Computed values

compound	space group	case	method	remark	ΔHf [eV atom⁻¹]	expt.
hexagonal HfN	P6_3/mmc	-	PBE	doubtful: it includes the strain energy of another functional's geometry	-1.86	HfN (Fm-3m): formation enthalpy -373.6 kJ/mol (298 K, Kubaschewski thermochemical tables)
trigonal HfSeTe	P3m1	two-dimensional (2D) nanosheet, 1 layer thick	vdW-DF-cx	doubtful: it includes the strain energy of another functional's geometry	-1.02	-
monoclinic Sc2InN3	C2/m	-	PBEsol	-	-1.31	-
orthorhombic Ca2In	Pnma	-	WC	doubtful: it includes the strain energy of another functional's geometry	-0.44	-
monoclinic TaNbP4	Cm	-	PBE	doubtful: it includes the strain energy of another functional's geometry	-0.72	-
monoclinic Au2Cu3	C2/m	-	PBEsol	-	-0.02	-
Ru2CoNiAl4	Cmmm	-	PBEsol	-	-0.66	-
monoclinic PbCdSnSe3	Cm	-	PET-OMat-S (machine-learned potential)	-	-0.48	-
beta-tin-type InSb	-	-	LDA	-	-0.03	InSb (zincblende, F-43m): formation enthalpy -30.5 kJ/mol (300 K)
monoclinic Sn2Si4C3Ge3	Cm	-	r2SCAN+D3(BJ)	doubtful: it includes the strain energy of another functional's geometry	0.36	-
tetragonal GeSc2Te4	I-4m2	-	PW91	doubtful: it includes the strain energy of another functional's geometry	-0.78	-
orthorhombic Bi2Se2IBr	Pmn2_1	-	r2SCAN	-	-0.62	-
orthorhombic PtCu5	Cmmm	-	r2SCAN	-	-0.11	-
orthorhombic Si2N2O	Cmc2_1	-	SevenNet-l3i5 (machine-learned potential)	-	-1.67	formation enthalpy -888 kJ/mol (powder, 298.15 K, Knudsen-cell mass spectrometry)
orthorhombic In3GaSb2P2	Amm2	-	WC	doubtful: it includes the strain energy of another functional's geometry	-0.10	-
monoclinic TiSn3S7Se	Cm	-	r2SCAN+D3(BJ)	-	-0.77	-
rhombohedral InGaO3	R3c	-	r2SCAN	-	-1.93	-
monoclinic Si5C4Ge	Cm	-	PET-OMAD-S (machine-learned potential)	-	-0.02	-
rhombohedral BiSbSeTe2	R3m	two-dimensional (2D) nanosheet, 1 layer thick	PET-OMat-S+D3(BJ) (machine-learned potential)	-	-0.17	-
In5P4As	R3m	-	PBE	-	-0.24	-
trigonal Al7BN8	P3m1	-	r2SCAN	-	-1.48	-
rhombohedral InGa4As4Sb	R3m	-	PBE+D3(BJ)	doubtful: it includes the strain energy of another functional's geometry	-0.22	-
TiO2-II	Pbcn	-	PBE	doubtful: it includes the strain energy of another functional's geometry	-3.01	TiO2 (phase not stated): formation enthalpy -938.7 kJ/mol (298 K)
trigonal K2GeF6	-	-	PET-MAD-S 1.6+D3(BJ) (machine-learned potential)	-	-3.06	formation enthalpy -2603 kJ/mol, or -2.998 eV per atom (at 298 K, by solution calorimetry)
monoclinic SnSi6Ge7	C2	-	LDA	doubtful: it includes the strain energy of another functional's geometry	0.03	-
MoPb2	P6422	-	r2SCAN+rVV10	doubtful: it includes the strain energy of another functional's geometry	0.67	-
orthorhombic Li4GeS2O2	Cmcm	-	SevenNet-0+D3(BJ) (machine-learned potential)	-	-1.54	-
cubic CdMg3Se4	P-43m	-	PBE	-	-1.09	-
tetragonal Ag2ReTcO8	I-4	-	PBEsol	doubtful: it includes the strain energy of another functional's geometry	-1.17	-
BaTe3	P-421m	-	PET-MAD-S 1.6 (machine-learned potential)	-	-1.08	-
monoclinic Cd3In2SiO8	Cm	-	SevenNet-0 (machine-learned potential)	-	-1.55	-
InAl3P4	P3m1	-	LDA	doubtful: it includes the strain energy of another functional's geometry	-0.50	-